| Compound | Symmetry | System | Functional | m_e* [mₑ] | experimental value |
|---|---|---|---|---|---|
| TiSiO4 | Cmmm | - | rSCAN | 0.91 | - |
| InAl5N6 | Cm | +2.4% biaxial strain in the (100) plane | revTPSS | 0.25 | - |
| Sr2AlNbO6 | P4/mmm | - | DFT (PBE) | 0.41 | - |
| tetragonal SrTiO3 | I4/mcm | +3% uniaxial strain along [001], other dimensions held | DFT (PBEsol) | 0.64 | unstrained SrTiO3 (I4/mcm): electron mass 1.5 m_e (single crystal, quantum oscillations) |